crystal & space group & system & theory & remark & result & experimental value \\
\hline
AuSn$_{3}$ & Pm-3m & same cell size and shape as AuCu$_{3}$ & r2SCAN meta-GGA & - & theoretical band gap 0.0 eV & - \\
TaWTi$_{2}$ & Fm-3m & - & DFT (PBEsol) & - & lowest optical phonon at the zone centre (negative if imaginary) 81.77 cm⁻¹ & - \\
Au & Im-3m & - & EAM (force field) & - & volume 17 Å³ per atom & Au (Fm-3m): volume = 16.88 Å³/atom (293 K, diffraction) \\
sodium & Im-3m & at a pressure of 8 GPa & DFT (PBEsol) & - & density of states within about 0.2 eV of the Fermi level 0.358 states/eV per atom; mean Fermi velocity 11.75 10⁵ m/s; Drude plasma energy (mean over directions) 7.361 eV; resistivity times mean free path, ρλ (mean over directions) 10.38 10⁻¹⁶ Ω m² & Na (bcc, Im-3m) at ambient pressure: plasma energy = 5.71 eV (optical) \\
AlB2-type yttrium diboride & - & under biaxial strain of +0.75% in the (10-10) plane & DFT (PBEsol) & without LO-TO splitting & top optical phonon 631 cm⁻¹ & - \\
cuprite cuprous oxide & - & under biaxial strain of +1% in the (001) plane & rigid-ion Morse (force field) & - & energy relative to the unstrained cell -0.211 meV/atom; mean in-plane stress, positive in tension -0.266 GPa & - \\
TiAl2 & P-3m1 & - & EAM (force field) & - & volume 17 Å³ per atom & TiAl2 (Cmmm): volume = 16.09 Å³/atom (diffraction) \\
copper(II) sulfide & P6$_{3}$/mmc & - & DFT (PBEsol) & - & resistivity times mean free path, ρλ (in the basal plane) 10.46 10⁻¹⁶ Ω m²; resistivity times mean free path, ρλ (along c) 5.112 10⁻¹⁶ Ω m² & - \\
tetragonal CsAuBr3 perovskite & I4/mmm & - & DFT (PBEsol) & - & mean electron mass 0.12 electron masses & - \\
Nb$_{2}$CGa MAX phase & - & - & DFT (PBEsol) & - & density of states within about 0.2 eV of the Fermi level 0.424 states/eV per atom & - \\
AlB2N2P & P3m1 & - & LAK & - & mean electron mass 0.42 electron masses & - \\
AlBP$_{2}$ & P-4m2 & - & DFT (PBEsol) & - & density 2.637 g/cm³; mean distance to the nearest neighbour 2.110 Å; lattice constant a 3.469 Å; lattice constant c 5.218 Å; mean distance from the Al site to its 4 nearest neighbours 2.313 Å & - \\
lithium iodide & Fm-3m & - & DFT (PBE) & - & hole mass (harmonic mean over directions) 0.775 m_e & - \\
B2 LaTl & - & - & DFT-LDA & without LO-TO splitting & top optical phonon 78 cm⁻¹ & - \\
B1 lithium chloride & - & - & HSE06@PBE & - & theoretical band gap 7.8 eV & band gap = 9.4 eV \\
PtRhCu$_{6}$ & P-6m2 & - & DFT (PBEsol) & - & density 11.59 g/cm³; mean distance to the nearest neighbour 2.555 Å; lattice constant a 5.177 Å; lattice constant c 4.192 Å; mean distance from the Pt site to its 12 nearest neighbours 2.592 Å & - \\